ZrSi7C8 [No. 156]
functional: GFN1-xTB (tight binding)
hole mass (harmonic mean over directions): 1.264 m_e

Mg2SnGeO4 [No. 8]
functional: HSE06@PBE
calculated band gap: 1.9 eV

Au2AgSn2 [No. 156]
functional: PBEsol
calculated band gap: 0.0 eV

MoSSe [No. 187]
functional: r2SCAN+D3(BJ)-ATM
bulk modulus: 51 GPa

Hf2TiVO8 [No. 8], +2.4% biaxial strain in the (001) plane
functional: PBEsol
volume: 14 Å³ per atom

Mg3Sb2 [No. 164]
functional: r2SCAN
lowest optical phonon at the zone centre (negative if imaginary): 77.37 cm⁻¹

14H-SiC [No. 156], -0.8% biaxial strain in the (0001) plane
functional: PBEsol
lattice constant a: 3.060 Å
lattice constant c: 35.37 Å
density: 3.250 g/cm³
mean distance to the nearest neighbour: 1.878 Å
shortest distance from Si to its first shell of neighbours: 1.877 Å
longest distance from Si to its first shell of neighbours: 1.895 Å
observed: unstrained SiC (P3m1): a = 3.08, c = 35.277 Å (diffraction); unstrained SiC (moissanite, P63mc): density 3.22 g/cm³ (synthetic)

InSb3Se2Te4 [No. 6]
functional: PET-OMat-S+D3(BJ) (machine-learned potential)
lowest optical phonon at the zone centre (negative if imaginary): 48.84 cm⁻¹

diamond cubic Si
functional: PET-OMat-S (machine-learned potential)
bulk modulus: 86 GPa
observed: bulk modulus 97.7 GPa

La2ScO2 [No. 139]
functional: SevenNet-l3i5 (machine-learned potential)
remark: without LO-TO splitting
top optical phonon: 442 cm⁻¹

Hf2ZrTiO8 [Pm], +1.5% biaxial strain in the (001) plane
functional: PBEsol
longest distance from Hf to its first shell of neighbours: 2.341 Å
strain normal to the (001) plane: -1.724 %

SnZrS2Se2 [No. 164]
functional: PBE+D3(BJ)
density: 5.134 g/cm³
mean distance to the nearest neighbour: 2.636 Å
lattice constant a: 3.704 Å
lattice constant c: 11.76 Å
mean distance from the Sn site to its 6 nearest neighbours: 2.593 Å

RuCu2Al6 [P-3m1]
functional: PET-OMat-S (machine-learned potential)
lowest optical phonon at the zone centre (negative if imaginary): 80.84 cm⁻¹

ScGaN2 [No. 166], +0.5% biaxial strain in the (10-10) plane
functional: PBE
remark: without LO-TO splitting
top optical phonon: 615 cm⁻¹

LaI3 [P63/m]
functional: PET-MAD-S 1.6 (machine-learned potential)
remark: without LO-TO splitting
top optical phonon: 114 cm⁻¹

Zn2SeTe [No. 156]
functional: HSE06@PBE
calculated smallest direct gap: 1.364 eV
observed: ZnSe0.5Te0.5 (alloy, F-43m): band gap 2.3 eV

monoclinic InGaO3 [C2/m], +4.5% biaxial strain in the (010) plane
functional: PBEsol
energy relative to the unstrained cell: 37.22 meV/atom
mean in-plane stress, positive in tension: 10.53 GPa

Sn2SeS [Pmc21]
functional: PBEsol
energy of formation: -0.4 eV per atom

GaAl3O6 [Cm]
functional: GLLB-SC
hole mass (harmonic mean over directions): 3.902 m_e

Al5P2As3 [No. 160]
functional: PBE+D3(BJ)
remark: without LO-TO splitting
top optical phonon: 460 cm⁻¹

MoVSe4 [No. 187]
functional: rev-vdW-DF2
net moment: 0.1 μB per atom

La2ScTi [No. 25]
functional: LDA
remark: doubtful
density of states within about 0.2 eV of the Fermi level: 1.528 states/eV per atom

PtSSe, two-dimensional crystal
functional: rSCAN
remark: doubtful
electron affinity: 5.0 eV

Co2PI [No. 187]
functional: PBE
volume: 16 Å³ per atom